DFT results

When Ru2Co2Ni3 (Cmmm) is calculated with BEEF-vdW, the density of states within about 0.2 eV of the Fermi energy is 1.466 states/eV per atom, the electron spin polarization in an energy window around E_F is -33.72 % and the largest local magnetic moment (spin contribution) is 1.758 Bohr magnetons. We ran WC on SrFe2ZrO6 (P4/mmm) and found that its density of states within about 0.2 eV of the Fermi energy is 0.479 states/eV per atom, its electron spin polarization in an energy window around E_F is -59.40 % and its largest local magnetic moment (spin contribution) is 2.089 Bohr magnetons. When D022 Mn3Ga (I4/mmm) (at 4 GPa) is calculated with BEEF-vdW, the density of states within about 0.2 eV of the Fermi energy is 0.801 states/eV per atom, the average Fermi velocity is 2.340 10⁵ m/s, the electron spin polarization in an energy window around E_F is 11.00 % and the largest local magnetic moment (spin contribution) is 2.295 Bohr magnetons. As measured, Mn3Ga (I4/mmm) at ambient pressure has an ordered moment of 3 μB (powder, for Mn, neutron diffraction). We ran hybrid DFT (HSE06) on MgAg5 intermetallic (No. 189) and found that its density of states within about 0.2 eV of the Fermi energy is 0.234 states/eV per atom. We ran DFT (r2SCAN) on HfTiNbSn (P4mm) (-1.6% biaxial strain in the (001) plane) and found that its density of states within about 0.2 eV of the Fermi energy is 0.643 states/eV per atom, its average Fermi velocity is 4.099 10⁵ m/s, its strain energy is 6.342 meV atom⁻¹ and its mean in-plane stress σ_∥ (positive = tensile) is -3.309 GPa. We ran PBEsol+SOC on the uranium copper phosphide UCu2P2 (No. 164) ((10-10)-plane biaxial strain: +1.5%) and found that its density of states within about 0.2 eV of the Fermi energy is 0.967 states/eV per atom, its largest local magnetic moment (spin contribution) is 1.692 Bohr magnetons and its largest orbital moment magnitude on any atom is 1.901 Bohr magnetons. When unstrained UCu2P2 (P-3m1) is measured, the ordered moment is 2 μB (for U). When rock-salt cadmium telluride (No. 225) (uniaxially strained by +0.8% along [001]) is calculated with rMS-RPBEl, the density of states within about 0.2 eV of the Fermi energy is 0.463 states/eV per atom, the average Fermi velocity is 5.507 10⁵ m/s, the strain energy is 0.233 meV atom⁻¹ and the σ_uniaxial (tensile > 0) is 0.484 GPa. When Ta2Nb3Pt intermetallic (No. 65) is calculated with hybrid DFT (HSE06), the density of states within about 0.2 eV of the Fermi energy is 0.656 states/eV per atom, the arithmetic mean of the Voigt and Reuss shear moduli is 65.29 GPa, the aggregate Young's modulus Y (VRH) is 177.7 GPa, the ν_H is 0.361, the speed of sound (longitudinal, polycrystalline) is 4.739 km/s and the speed of sound (shear waves, polycrystal) is 2.210 km/s.